r²SCAN+U predicts that V6Fe4Mn3O24 (P-1, No. 2) has an atomic volume of 13 Å^3/atom. DFT-r2SCAN gives a random solid solution of Ag0.5Cu0.5CrSe2 (R3m, No. 160) an atomic volume of 20 Å^3/atom. DFT-r2SCAN predicts that a random solid solution of CuGa0.375In0.625Se2 (I-42d, No. 122) has an atomic volume of 24 Å^3/atom. r²SCAN+rVV10 predicts that a random alloy of ZrTeS (P-3m1) has an atomic volume of 28 Å^3/atom. DFT-r2SCAN predicts that cristobalite-type BPO4 has an atomic volume of 11 Å^3/atom. Experiment gives BPO4 (I-4) a volume of 10.38 Å³/atom (diffraction). r²SCAN+rVV10 gives AuIrSr6 (C2/m, No. 12) an atomic volume of 43 Å^3/atom. r²SCAN+U gives a random alloy of LaV0.5Co0.5O3 (Pnma) an atomic volume of 12 Å^3/atom. DFT-r2SCAN predicts that a random solid solution of PdSn0.25Si0.75 (Pnma, No. 62) has an atomic volume of 16 Å^3/atom. DFT-r2SCAN predicts that Sn3TiO8 (Immm, No. 71) has an atomic volume of 12 Å^3/atom. r²SCAN+rVV10 gives AgIn2PSe2 (I-4m2) an atomic volume of 27 Å^3/atom. r²SCAN+rVV10 predicts that a random solid solution of InSb0.111As0.889 (F-43m, No. 216) has an atomic volume of 29 Å^3/atom. DFT-r2SCAN predicts that a random solid solution of V1.524Ta0.476C (P-3m1, No. 164) has an atomic volume of 12 Å^3/atom. DFT-r2SCAN gives a random solid solution of CaRh0.5Ru0.5O3 (Pnma, No. 62) an atomic volume of 11 Å^3/atom. DFT-r2SCAN gives a random alloy of DyCo0.25Ru0.75Si (Pnma) an atomic volume of 17 Å^3/atom. DFT-r2SCAN gives a random alloy of Sr3VPO8 (R-3m) an atomic volume of 13 Å^3/atom. DFT-r2SCAN gives a random solid solution of Bi0.5Al3.5C3 (R-3m, No. 166) (remark: The cell didn't keep the structure that is given, since its atoms moved up to 0.9 Å from their sites, so its values are those of a distorted form) an atomic volume of 13 Å^3/atom.